DFT results

At the r2SCAN meta-GGA level, Li3Ni4IrGa2 (space group R-3m) shows a net magnetization of 0.00 μB/atom.

At the r2SCAN+U level, NiO (space group P63/mmc) shows a formation enthalpy of -1.21 eV atom⁻¹. Measurements on NiO (Fm-3m) find a formation enthalpy of -244 kJ/mol (298 K).

According to HSE06 hybrid DFT, TlAgS (space group Pnma, orthorhombic) has a theoretical band-gap energy of 1.07 eV.

According to HSE06 hybrid DFT, BiSb(BO3)2 (space group P21) has a volume per atom of 25.0 Å3/atom.

At the r2SCAN meta-GGA level, Y3Pt6Al5 (space group Immm) shows a ρ of 10.37 g/cm3, a decomposition energy (negative if stable) of 114 meV per atom and a DOS at EF of 0.44 per eV per atom.

According to r2SCAN+rVV10, RbRu3O6 (space group Cmcm, orthorhombic) has a net magnetization of 0.50 μB/atom.

At the HSE06+D3 level, LaBi3O2Se4 (space group R3m, rhombohedral) shows a theoretical band-gap energy of 1.26 eV.

According to r2SCAN meta-GGA, antifluorite Rb2S (space group Fm-3m, cubic) has a net magnetization of 0.00 μB/atom.

According to r2SCAN meta-GGA, Na2PdAs2 (space group P21/c, monoclinic) has a volume per atom of 20.1 Å3/atom.

According to r2SCAN+rVV10, LiCrS2 (space group Fd-3m, cubic) has a net magnetization of 0.75 μB/atom.

According to DFT (PBE), Zr5Ga3 (space group P63/mcm, hexagonal) has a net magnetization of 0.00 μB/atom.

According to PBE0, LiBO2 (space group Pna21) has a bandgap calculated with the PBE0 hybrid functional of 10.79 eV. Experiment gives LiBO2 (P21/c) an optical gap of 7.56 eV (vacuum-UV transmission cutoff).

According to DFT (PBE), K2NiH7 (space group R-3m) has a formation enthalpy of -0.18 eV atom⁻¹.

At the r2SCAN meta-GGA level, Mn3As2 (space group P-4m2, tetragonal) shows a ρ of 5.97 g/cm3, a decomposition energy (negative if stable) of -43 meV per atom, an E_coh per atom of 3.52 eV atom⁻¹ and a DOS at EF of 0.17 per eV per atom.

At the r2SCAN meta-GGA level, NbRu3B (space group Pm-3m) (no spin) shows a ρ of 10.19 g/cm3, an E_coh per atom of 6.60 eV atom⁻¹ and a DOS at EF of 0.28 per eV per atom.

According to HSE06 hybrid DFT, TiNF (space group Pmmn, orthorhombic) has a volume per atom of 12.7 Å3/atom.

At the HSE06 hybrid DFT level, Cs2TlAgF6 (space group Fm-3m, cubic) shows a theoretical minimum direct band gap of 2.39 eV.

According to r2SCAN meta-GGA, LuMn6Al6 (space group Imm2, orthorhombic) has a maximum local magnetic moment of 3.08 Bohr magnetons, a magnetic polarization J of 0.00 T, an absolute value of the spin polarization at EF of 0.0 % and an energy of the lowest non-ferromagnetic order relative to the ferromagnetic state of -160 meV per magnetic atom.

At the r2SCAN meta-GGA level, BaAg2Pb2 (space group I4/mmm, tetragonal) shows a net magnetization of 0.00 μB/atom.

At the HSE06 hybrid DFT level, LiLuGeO4 (space group Cmcm, orthorhombic) shows a theoretical band-gap energy of 5.04 eV.

At the r2SCAN meta-GGA level, NaRuIrO6 (space group P312) shows a net magnetization of 0.00 μB/atom.

At the r2SCAN+rVV10 level, CuCl (space group Pa-3, cubic) shows an incompressibility of 71 GPa. As measured, CuCl (sphalerite, F-43m) has a bulk modulus of 39.3 GPa.

At the DFT (PBE) level, Mn2IrPt (space group Fm-3m) shows a theoretical band-gap energy of 0.00 eV.

According to r2SCAN meta-GGA, V3GaN (space group Cmcm) has an incompressibility of 157 GPa.